Calculated properties

- Cs2SnI6 (Fm-3m), -2% uniaxial strain along [001]: DFT-PBEsol density 4.961 g/cm³, mean distance to the nearest neighbour 3.134 Å, shortest distance from Sn to its first shell of neighbours 2.864 Å, longest distance from Sn to its first shell of neighbours 2.874 Å, mean transverse strain 0.812 %
- trigonal calcium nitride hydride (Ca₂NH) (No. 164): SevenNet-0+D3(BJ) (machine-learned potential) shear modulus (Hill average) 30.77 GPa, Young's modulus (Hill average) 77.29 GPa, elastic constant C11 118.7 GPa, elastic constant C12 38.45 GPa, elastic constant C13 17.00 GPa, elastic constant C33 98.66 GPa
- orthorhombic In₂Al₂AsSb₃ (No. 25), biaxially strained by +1.6% in the (100) plane: PET-OMAD-S (machine-learned potential) (remark: without LO-TO splitting) highest zone-center phonon frequency 317 cm-1
- monoclinic W₂Mo₂Se₇Te (No. 6), biaxially strained by +1% in the (001) plane: PBE+D3(BJ) longest distance from Mo to its first shell of neighbours 2.543 Å, strain normal to the (001) plane -0.409 %
- tetragonal BaPd₂Bi₂ (No. 123): WC calculated band gap 0.00 eV
- quartz (silica) (No. 152): DFT-PBE volume 13.4 Å³/atom; vs experiment: volume 12.58 Å³/atom (diffraction)
- full-Heusler Rh₂NiSn: WC net magnetic moment 0.24 μB/atom; vs experiment: saturation moment per atom 0.15 μB (L2_1 Heusler, 4.2 K, in 66 kOe field)
- SbGaSe2Te (R3m): r²SCAN+rVV10 calculated smallest direct gap 0.670 eV
- orthorhombic Co₄Pt₃Pd (No. 47), pressurized to 8 GPa: EAM (force field) volume 12.5 Å³/atom
- tetragonal strontium titanate (No. 140), biaxially strained by -0.75% in the (001) plane: rigid-ion Morse (force field) (remark: doubtful: this method may have relaxed the cell to another structure than the given one) lowest optical phonon at the zone centre (negative if imaginary) 171.2 cm⁻¹
- tetragonal ordered AlP₀.₂₅As₀.₇₅ (No. 121): PBE0 calculated smallest direct gap 2.967 eV
- B2 HfRu (Pm-3m): CHGNet 0.3.0 (machine-learned potential) volume 17.1 Å³/atom; vs experiment: volume 16.77 Å³/atom (diffraction)
- LuGaGe (Imma): DFT-PBE density 8.876 g/cm³, mean distance to the nearest neighbour 2.836 Å, lattice constant a 5.249 Å, lattice constant b 5.756 Å, lattice constant c 7.858 Å, mean distance from the Ge site to its 12 nearest neighbours 3.004 Å
- tetragonal RhPtAl₂ (No. 123): DFT-PBEsol volume 13.7 Å³/atom
- monoclinic Li₄NbCu₃O₈ (No. 12), biaxially strained by +3% in the (001) plane: DFT-PBEsol longest distance from O to its first shell of neighbours 2.212 Å, strain normal to the (001) plane -1.681 %
- monoclinic lithium sulfate, -3% uniaxial strain parallel to [010]: HSE06@PBE calculated band gap 7.96 eV